Computed values

With PET-MAD-S 1.6 (machine-learned potential), we obtain for Ca4 Se5 Y1 [#139] a V/N of 26 Å3/atom.

With TPSS, we obtain for Hf4 P5 [#87] a V/N of 19 Å3/atom.

Calculations on MgIrO4 [P21/c] with MACE-MPA-0 (machine-learned potential) yield a V/N of 11 Å3/atom.

With r2SCAN, we obtain for O4 Si1 Ti1 [#47] a V/N of 9 Å3/atom.

With r²SCAN+D3(BJ), we obtain for Mo2 Re1 S8 V1 [#44] a V/N of 18 Å3/atom.

Calculations on bcc Fe with r2SCAN yield a V/N of 12 Å3/atom. Experimentally, it has a volume of 11.78 Å³/atom (298 K, diffraction).

Calculations on Bi2 Hf3 Pd3 Sb1 [#174] with PET-OMat-S (machine-learned potential) yield a V/N of 21 Å3/atom.

Calculations on alpha-TeO2 [#92] with PBEsol yield a V/N of 15 Å3/atom. Experimentally, it has a volume of 14.70 Å³/atom (diffraction).

With PBEsol, we obtain for Ba8 Pd4 S3 Te1 [#12] a V/N of 33 Å3/atom.

Calculations on Ca1 Nb2 O6 [#162] with PBEsol yield a V/N of 13 Å3/atom. In experiments on Ca1 Nb2 O6 (Pbcn), the volume is 12.41 Å³/atom (diffraction).

Calculations on C2 Cs1 O2 Rb1 [#63] with HSE06 yield a V/N of 21 Å3/atom.

Calculations on Ga1 Sb1 Se2 Te1 [#6] with r²SCAN+D3(BJ) yield a V/N of 28 Å3/atom.

Calculations on Sr3Pd2Ge4 [C2/m] with r2SCAN yield a V/N of 25 Å3/atom.

Calculations on Nb1 Pt2 S3 Te3 [#8] with r²SCAN+rVV10 yield a V/N of 24 Å3/atom.

Calculations on K2MnI6 [Fm-3m] with PET-OMat-S (machine-learned potential) yield a V/N of 41 Å3/atom.

With r2SCAN, we obtain for hexagonal La2O3 a V/N of 16 Å3/atom. In experiments on La2O3 (Ia-3), the volume is 18.62 Å³/atom (diffraction).

Calculations on HfPtAl [P-62m] with MACE-MPA-0 (machine-learned potential) yield a V/N of 18 Å3/atom.

Calculations on Ga2 N1 Ta3 [#213] with r²SCAN+rVV10 yield a V/N of 14 Å3/atom.

Calculations on As [C2/m] with r2SCAN yield a V/N of 20 Å3/atom. In experiments on As (R-3m), the volume is 21.33 Å³/atom (78 K, diffraction).

With r²SCAN+rVV10, we obtain for Hf3MnN [Cmcm] a V/N of 15 Å3/atom.

Calculations on PbCd3SSe3 [Pmm2] with HSE06 yield a V/N of 30 Å3/atom.

Calculations on CoPtCu4 [P-3m1] with PBEsol yield a V/N of 12 Å3/atom.

With r2SCAN, we obtain for Hf2 Mo3 Si3 V1 [#38] a V/N of 16 Å3/atom.

With SevenNet-l3i5 (machine-learned potential), we obtain for Al7 Cu8 Ga1 Zn4 [#42] a V/N of 15 Å3/atom.